DFT results

hexagonal Zr6GaP2 (P-62m, hexagonal), biaxially strained by +1.5% in the (0001) plane by DFT-r2SCAN => strain normal to the (0001) plane -1.277 %
MgCdTe2 (Amm2), +3% uniaxial strain along [010], other dimensions held by DFT-r2SCAN => median energy of the optical transitions 5.051 eV, energy relative to the unstrained cell 2.756 meV/atom, uniaxial stress, positive in tension 0.931 GPa
tetragonal Pd9AgBi2 (P4/mmm, tetragonal) by DFT-PBEsol => formation energy -0.19 eV/atom
monoclinic LaSc3As4Se4 (Pm, monoclinic), biaxially strained by +2.25% in the (010) plane by GW (G0W0@r²SCAN) => calculated smallest direct gap 1.076 eV
B2NSb, 2D form, strained +2.25% along both in-plane axes by DFT (LDA) => lowest optical phonon at the zone centre (negative if imaginary) 139.4 cm⁻¹
hexagonal SnS2 (P-6m2, hexagonal) by r²SCAN+D3(BJ) => calculated smallest direct gap 0.836 eV [observed: SnS2 (P-3m1): smallest direct gap 2.88 eV (optical measurement)]
monoclinic V2CrTe6 (C2/m, monoclinic) by r²SCAN+rVV10 => density of states within about 0.2 eV of the Fermi level 0.518 states/eV per atom, spin polarisation near the Fermi level 51.50 %, largest spin moment on one atom 3.114 μB
MoCo5 (Cmmm), +1.5% biaxial strain in the (100) plane by DFT-PBEsol => volume 11.0 Å³/atom
tetragonal Hf8Si (I4/mmm, tetragonal) by HSE12 => density of states within about 0.2 eV of the Fermi level 0.576 states/eV per atom
rhombohedral Si7Ge2Sn5 (R3m, rhombohedral), pressurized to 3 GPa by DFT-PBEsol => volume 24.2 Å³/atom
Ba2PtCu (R3m) by DFT (LDA) => density of states within about 0.2 eV of the Fermi level 0.943 states/eV per atom, mean Fermi velocity 2.903 10⁵ m/s
Ag3CuSe2 (R32), -1% biaxial strain in the (11-20) plane by DFT-PBEsol => density of states within about 0.2 eV of the Fermi level 0.052 states/eV per atom, energy relative to the unstrained cell 1.267 meV/atom, mean in-plane stress, positive in tension -0.985 GPa